Simulation summary

We ran SCAN on bcc Fe in Im-3m and found that its magnetic moment is 2.57 μB/atom. Measurements on it find a saturation moment per atom of 2.2 μB (bulk). When SnGeSiO6 in P2 is calculated with DFT (PBE), the conduction-band effective mass is 0.48 mₑ. We ran MACE-MPA-0 (machine-learned potential) on WNb in Cmme (remark: without LO-TO splitting) and found that its highest Γ-point phonon frequency is 213 cm⁻¹. We ran PBE+D3(BJ) on trigonal Se in P3221 and found that its atomic volume is 24.4 Å³ per atom. In experiments on Se (P3221), the volume is 27.26 Å³/atom (diffraction). When GeSi4C5 in Cm (+1.5% uniaxial strain along [010]) is calculated with HSE06@PBE, the calculated VBM–CBM gap is 2.26 eV. When Mg4CePtAg2 in R-3m is calculated with PET-OMat-S (machine-learned potential), the elastic stiffness constant C44 is 12.55 GPa. We ran PBEsol+SOC on PbSi2 in P3m1 and found that its calculated VBM–CBM gap is 0.00 eV. When MgCdTe2 in P3m1 (-0.8% (0001) biaxial strain) is calculated with DFT (PBEsol), the directionally averaged hole effective mass (harmonic mean) is 0.285 mₑ, the energy relative to the unstrained structure is 0.999 meV atom⁻¹ and the avg. in-plane stress (+ = tension) is -0.540 GPa. When InGaS2 in R3m is calculated with HSE06@PBE, the calculated lowest direct bandgap is 1.639 eV. We ran r2SCAN meta-GGA on Zn3SnO4 in P3m1 and found that its calculated VBM–CBM gap is 0.00 eV. When galena (PbS) is calculated with DFT (PBEsol), the crystallographic density Dx is 7.748 g/cm^3, the nearest-neighbor distance averaged over all atoms is 2.949 Å, the length of lattice vector a is 5.898 Å and the mean distance d_avg of the 6 nearest atoms from the Pb site is 2.949 Å. Measurements on it find a density of 7.5973 g/cm³ (cubic) and a = 5.936 Å (galena). When Fe11CrSi4 in R-3m is calculated with DFT (PBE), the magnetic moment is 0.80 μB/atom. When NiCoGeSi in P4mm is calculated with SevenNet-0 (machine-learned potential), the lowest zone-center optical phonon frequency (negative if imaginary) is 132.7 cm⁻¹. When Rb in Im-3m is calculated with DFT (PBEsol), the length of lattice vector a is 5.572 Å, the crystallographic density Dx is 1.641 g/cm^3 and the nearest-neighbor distance averaged over all atoms is 4.825 Å. As measured, it has a = 5.705 Å (bcc, 293 K) and a density of 1.532 g/cm³ (at STP). We ran HSE06 hybrid DFT on Hg5Se4Te in I-4m2 and found that its calculated VBM–CBM gap is 0.00 eV. When SnHfS4 in Imma ((010) plane strained biaxially by -2.25%, remaining dimensions unchanged) is calculated with DFT (PBE), the nearest-neighbor distance averaged over all atoms is 2.559 Å, the distance from tin to the closest atom in its first coordination shell is 2.579 Å and the distance from tin to the furthest atom in its first coordination sphere is 2.629 Å.